Calculated properties

GGA-PBEsol predicts that neutral $\mathrm{V_{In}}$ in Pt$_{2}$CuIn (I4/mmm) (32-atom cell, from the pure elements) has a ΔE$_{f}$ of 2.86 eV.

DD-RSH-CAM gives $\mathrm{As_{O}}$ in titania-II (1 in 32) (remark: doubtful) a computed largest spacing between adjacent energy levels near the Fermi level of 2.004 eV. Experimentally, TiO2 (Pbcn) has a band gap of 3.18 eV (powder, nanostructure, valence-loss EELS and UV-VIS diffuse reflectance).

HSE06 hybrid DFT gives the Ta$_{2}$NbO$_{6}$ (001) surface (P4$_{2}$/mnm) (13.0 Å film) a computed band gap E$_{g}$ of 0.00 eV.

MS-PBEl gives In$_{3}$GaAl$_{2}$Sb$_{6}$ (P2) a computed largest spacing between adjacent energy levels near the Fermi level of 0.385 eV and a computed highest occupied to lowest unoccupied eigenvalue gap of 0.385 eV.

HSE12s predicts that the Rh$_{2}$Sn$_{3}$ (11$\bar{2}$0) surface (P6$_{3}$/mmc) (4.2 Å film) has an E$_{vac}$ − E$_{F}$ of 4.50 eV.

DFT-LDA gives neutral $\mathrm{Au_{Sc}}$ (site 3 of 3) in Sc$_{5}$Co$_{2}$Au (Fmmm) (32-atom cell, from the pure elements) (remark: doubtful: it includes the strain energy of another functional's geometry) a ΔE$_{f}$ of 0.07 eV.

HSE12s gives the (010) face of TlI$_{3}$ (thallium(I) triiodide) (Pnma) (12.4 Å film) a computed band gap E$_{g}$ of 2.57 eV.

r2SCAN meta-GGA predicts that $\mathrm{Li_{Mo}}$ in A15 Mo$_{3}$Ge (1 in 24) has an average DOS within approximately ±0.4 eV of the Fermi level of 0.477 states/eV per atom.

r2SCAN+rVV10 predicts that Cu2GeS3 (Cmc21) has a conduction-band effective mass of 0.15 m_e.

HSE06 hybrid DFT predicts that $\mathrm{Pb_{Ge}}$ in chalcopyrite zinc germanium diarsenide (1 in 10) has a lattice constant a of 5.724 angstrom, a c of 11.31 angstrom, an avg. dopant–NN distance (4 neighbors) of 2.663 angstrom and a change in cell volume per atom of 1.658 %.

DFT-LDA predicts that CsRbTe$_{3}$ (Cmc2$_{1}$) has a computed band gap E$_{g}$ of 0.58 eV.

r2SCAN+rVV10 gives the Ti$_{2}$Co$_{2}$In (100) surface (P4/mbm) (10.5 Å film) an E$_{vac}$ − E$_{F}$ of 3.80 eV.

EAM (force field) gives Co$_{4}$Pt$_{6}$Ni$_{2}$Cu$_{3}$Au (P1) a B$_{0}$ of 199 GPa.

r2SCAN+rVV10 predicts that the (100) surface of Ni7Al (I4/mmm) (7.0 Å film) has an E$_{vac}$ − E$_{F}$ of 4.89 eV.

GGA-PBEsol gives the Mg$_{2}$Sc$_{2}$Pd (110) surface (I4/mmm) (4.6 Å film) an E$_{vac}$ − E$_{F}$ of 3.34 eV.

r2SCAN meta-GGA predicts that LaY2O4I (P4/mmm) has a V/N of 19.2 Å³/atom.

MACE-MPA-0 (machine-learned potential) predicts that Ag$_{7}$Sn (Immm) has a V/N of 18.7 Å³/atom.

HSE06 hybrid DFT gives Mg3Y4Ir (P4/mmm) an average DOS within approximately ±0.4 eV of the Fermi level of 0.619 states/eV per atom.

DFT-LDA predicts that the Sc$_{5}$Ru$_{4}$In (110) surface (P4/mmm) (6.8 Å film) (remark: doubtful: it includes the strain energy of another functional's geometry) has an E$_{surf}$ of 2.15 J/m^2.

r2SCAN+D3(BJ)-ATM predicts that the (001) face of Mg$_{2}$GeO$_{4}$ (magnesium orthogermanate) (Fddd) (13.5 Å film) has a VBM depth below vacuum of 7.05 eV.

r2SCAN meta-GGA predicts that LaCu7O12 (Im-3) has an average DOS within approximately ±0.4 eV of the Fermi level of 0.379 states/eV per atom.

r2SCAN meta-GGA predicts that $\mathrm{Li_{Cu}}$ in Y$_{2}$CuTe (P2$_{1}$/m) (1 in 8) has a substitution energy of 0.74 eV.

GGA-PBEsol predicts that $\mathrm{Sn_{Al}}$ in YAlGeO$_{5}$ (Pbam) (1 in 4) has a substitution energy of 6.61 eV.

r2SCAN meta-GGA gives neutral $\mathrm{V_{Ta}}$ (site 2 of 4) in Ta$_{15}$Ru (Pm$\bar{3}$m) (32-atom cell) an average DOS within approximately ±0.4 eV of the Fermi level of 1.080 states/eV per atom.

GGA-PBEsol gives Ga$_{5}$AlP$_{4}$As$_{2}$ (Cm) a wavenumber of the lowest-lying optical phonon at the Brillouin zone centre (negative if imaginary) of 70.80 cm-1.

r2SCAN+SOC predicts that $\mathrm{B_{O}}$ (site 2 of 2) in Ba$_{2}$Ir$_{3}$O$_{9}$ (I23) (1 in 18) has an average DOS within approximately ±0.4 eV of the Fermi level of 0.463 states/eV per atom.

MACE-MPA-0 (machine-learned potential) gives NiRu$_{7}$Si$_{12}$ (C222) a V/N of 13.7 Å³/atom.

DFT-LDA predicts that the (001) surface of monoclinic NaSbS2 (C2/c) (8.5 Å film) has a CBM depth below vacuum of 4.19 eV.

r2SCAN meta-GGA predicts that $\mathrm{Cd_{Bi}}$ in Bi$_{2}$O$_{2}$Se (bismuth oxyselenide) (I4/mmm) (1 in 10) has a lattice constant a of 3.878 angstrom, a c of 12.41 angstrom, an avg. dopant–NN distance (4 neighbors) of 2.404 angstrom and a change in cell volume per atom of 0.274 %.

GGA-PBEsol predicts that neutral $\mathrm{V_{Ni}}$ (next to 2 Fe, 8 Ni and 2 Pt) in FePt$_{3}$Ni$_{12}$ (I4/mmm) (32-atom cell, from the pure elements) has a ΔE$_{f}$ of 1.67 eV.

GGA-PBEsol gives neutral $\mathrm{V_{Cd}}$ (site 1 of 2) in Mg$_{3}$Cd$_{2}$ZnSe$_{6}$ (P3m1) (48-atom cell) a computed largest spacing between adjacent energy levels near the Fermi level of 1.197 eV and a computed highest occupied to lowest unoccupied eigenvalue gap of 0.000 eV.

r2SCAN meta-GGA predicts that the (001) surface of LiTiSi2O6 (C2/c) (9.9 Å film) has a net magnetization of 0.00 μB per atom.